| crystal | symmetry | case | functional | total magnetic moment per atom [μB/atom] | expt. |
|---|---|---|---|---|---|
| Fe₂Ni | Immm | (010) surface plane, 5.1 Å thick film | r²SCAN | 2.26 | - |
| YFeNi₄ | P-6m2 | - | r²SCAN | 0.71 | YFeNi4 (alloy, P6/mmm): saturation moment per atom 0.6667 μB (4 K, magnetometry up to 21 kOe) |